DFT results

Task: estimate the PW91 result for Al2NP in P3m1 (-1.2% uniaxial strain along [1-100]).
Answer: volume 15.4 Å³/atom

Q: What does LDA give for BAs in #187?
A: The volume is 17.4 Å³/atom.
Experiment gives BAs (F-43m) a volume of 13.63 Å³/atom (diffraction).

Task: estimate the GFN1-xTB (tight binding) result for alpha-Bi$_{2}$Se$_{3}$.
Answer: volume 25.7 Å³/atom
In the lab, it shows a volume of 28.38 Å³/atom (diffraction).

Q: What does PBE give for BaCaF2Cl2 in R-3m?
A: The volume is 24.8 Å³/atom.

Task: estimate the PBEsol result for TaSbO$_{5}$ in #107.
Answer: volume 18.8 Å³/atom

Task: estimate the PET-OMAD-S (machine-learned potential) result for Al$_{2}$PBi in #160.
Answer: volume 25.5 Å³/atom

Q: What does PET-OMat-S (machine-learned potential) give for In$_{4}$GaAlAs$_{5}$P in #8?
A: The volume is 27.0 Å³/atom.

Q: What does PBE give for Sr3Ru2SnO9 in P4/mmm (-1% biaxial strain in the (110) plane)?
A: The volume is 12.8 Å³/atom.

Q: What does r2SCAN give for Pt$_{6}$GeSi$_{2}$ in #174 (+2% uniaxial strain parallel to [0001])?
A: The volume is 14.9 Å³/atom.

Q: What does PBE give for LiAgSe in P4/nmm?
A: The volume is 18.4 Å³/atom.

Q: What does EAM (force field) give for FePt$_{2}$Ni$_{9}$ in #123 (biaxially strained by +2% in the (110) plane)?
A: The volume is 11.5 Å³/atom.

Task: estimate the rev-vdW-DF2 result for P-Cu$_{2}$WS$_{4}$ (biaxially strained by +1.5% in the (001) plane).
Answer: volume 22.3 Å³/atom

Task: estimate the vdW-DF-cx result for NaAg$_{2}$ in #227.
Answer: volume 20.5 Å³/atom
In experiments on it, the volume is 20.72 Å³/atom (diffraction).

Task: estimate the SevenNet-0 (machine-learned potential) result for ZrW2TiSi4 in Pmm2 (-0.5% biaxial strain in the (100) plane).
Answer: volume 15.7 Å³/atom

Task: estimate the PBEsol result for brannerite-type ZnV2O6 in C2/m (-2.4% biaxial strain in the (001) plane).
Answer: volume 10.9 Å³/atom
In experiments on unstrained ZnV2O6 (C2), the volume is 11.07 Å³/atom (diffraction).

Task: estimate the rigid-ion Morse (force field) result for ScAlO3 in Cm (-1.2% uniaxial strain along [001]).
Answer: volume 11.2 Å³/atom
As measured, unstrained ScAlO3 (Pnma) has a volume of 9.30 Å³/atom (293 K, diffraction).